First-principles data

According to LDA, ordered KHf0.75Ti2.25N4 (Pm) (compare: mixture) has a V0 (LDA) of 11.18 Å3/atom and a LDA formation energy of -1.683 eV atom⁻¹. At the LDA level, ScHf3P4 (scandium hafnium phosphide) (Pm-3m) (compare: mixture) shows a V0 (LDA) of 17.08 Å3/atom and a LDA formation energy of -1.422 eV atom⁻¹. According to LDA, TaW2Pd (P4/nmm) (compare: mixture) has a V0 (LDA) of 15.51 Å3/atom and a LDA formation energy of -0.203 eV atom⁻¹. At the LDA level, the Tb-Mg compound Tb6Mg23 (Fm-3m) (compare: mixture) (remark: 4f levels left out) shows a V0 (LDA) of 23.34 Å3/atom and a LDA formation energy of -0.034 eV atom⁻¹. At the LDA level, BiSI (bismuth sulfoiodide) (P-3m1) (compare: structure) shows a V0 (LDA) of 30.36 Å3/atom and a LDA formation energy of -0.397 eV atom⁻¹. When BiSI (Pnma) is measured, the volume is 29.62 Å³/atom (diffraction) and the formation enthalpy is -120 kJ/mol (at 298 K, by electromotive force measurements). At the LDA level, Ta7PtB8 (tantalum platinum boride) (Pmmn) (compare: mixture) shows a V0 (LDA) of 10.75 Å3/atom and a LDA formation energy of -0.826 eV atom⁻¹. According to LDA, CsCl-type LiPd (Pm-3m) (compare: elements) has a V0 (LDA) of 12.11 Å3/atom and a LDA formation energy of -0.401 eV atom⁻¹. When it is measured, the volume is 13.19 Å³/atom (diffraction).